{"compound": "rock-salt HgS", "space_group": "Fm-3m", "expt.": "HgS (F-43m): volume 25.05 Å³/atom (diffraction)", "method": "GGA-PBEsol", "volume [Å³ per atom]": 20.4}
{"compound": "PbSrSbBr", "space_group": "R3m", "method": "LDA", "volume [Å³ per atom]": 33.1}
{"compound": "Cs3H2F", "space_group": "Fmmm", "method": "r²SCAN", "volume [Å³ per atom]": 30.1}
{"compound": "PdCu", "space_group": "Pmmn", "expt.": "PdCu (Pm-3m): volume 13.34 Å³/atom (diffraction)", "method": "EAM (force field)", "volume [Å³ per atom]": 13.5}
{"compound": "Cu", "space_group": "Fm-3m", "expt.": "volume 11.58 Å³/atom (diffraction)", "method": "LDA", "volume [Å³ per atom]": 11.0}
{"compound": "ScTaO4 (scandium tantalate)", "space_group": "Cmmm", "system": "+2% uniaxial strain parallel to [010]", "method": "GGA-PBEsol", "volume [Å³ per atom]": 12.0}
{"compound": "1T-niobium ditelluride", "system": "-1.6% uniaxial strain parallel to [11-20]", "expt.": "unstrained NbTe2 (C2/m): volume 26.20 Å³/atom (diffraction)", "method": "rVV10", "volume [Å³ per atom]": 27.9}
{"compound": "MoAsO5", "space_group": "C2/c", "system": "at 4 GPa", "method": "GGA-PBEsol", "volume [Å³ per atom]": 12.3}
{"compound": "FeIr3", "space_group": "Pm-3m", "method": "BEEF-vdW", "volume [Å³ per atom]": 14.1}
{"compound": "MgSnF6 (magnesium hexafluorostannate)", "space_group": "R-3", "system": "at 10 GPa", "method": "r²SCAN", "volume [Å³ per atom]": 10.9}
{"compound": "La4Ru4AlGa", "space_group": "C2", "system": "+2.4% isotropic strain within the (100) plane", "method": "GGA-PBEsol", "volume [Å³ per atom]": 21.6}
{"compound": "Cr2PdTe6", "space_group": "P-31m", "system": "at 2 GPa", "method": "OFR2", "volume [Å³ per atom]": 24.0}
{"compound": "Y3TaO7", "space_group": "Cmcm", "expt.": "Y3TaO7 (C2221): volume 13.17 Å³/atom (diffraction)", "method": "r²SCAN", "volume [Å³ per atom]": 13.2}
{"compound": "BiZnPTe", "space_group": "R-3m", "system": "-0.5% isotropic strain within the (0001) plane", "method": "r²SCAN+D3(BJ)", "volume [Å³ per atom]": 25.6}
{"compound": "MgZn2HgTe4", "space_group": "I-4", "method": "PET-MAD-S 1.6+D3(BJ) (machine-learned potential)", "volume [Å³ per atom]": 30.8}
{"compound": "ZnNi5", "space_group": "Cmmm", "system": "-1.5% uniaxial strain parallel to [100]", "method": "GGA-PBEsol", "volume [Å³ per atom]": 10.7}
{"compound": "ScAl6BAs8", "space_group": "P3m1", "method": "GGA-PBEsol", "volume [Å³ per atom]": 22.3}
{"compound": "TiNb3C2P2", "space_group": "P3m1", "method": "r²SCAN+rVV10+SOC", "volume [Å³ per atom]": 13.3}
{"compound": "SrBi4O6Br2", "space_group": "I4/mmm", "method": "r²SCAN+D3(BJ)", "volume [Å³ per atom]": 19.0}
{"compound": "CoPtPdNi5", "space_group": "P4/mmm", "method": "PET-OMat-S (machine-learned potential)", "volume [Å³ per atom]": 12.1}
{"compound": "Pt3Cu2", "space_group": "R-3m", "method": "HSE06", "volume [Å³ per atom]": 14.0}
{"compound": "CdSnP2", "space_group": "Amm2", "method": "SevenNet-0 (machine-learned potential)", "volume [Å³ per atom]": 26.5}
{"compound": "Ni7Cu2", "space_group": "P-62m", "method": "EAM (force field)", "volume [Å³ per atom]": 11.4}
{"compound": "MgY3Ga2", "space_group": "P4/mmm", "method": "vdW-DF-cx", "volume [Å³ per atom]": 23.4}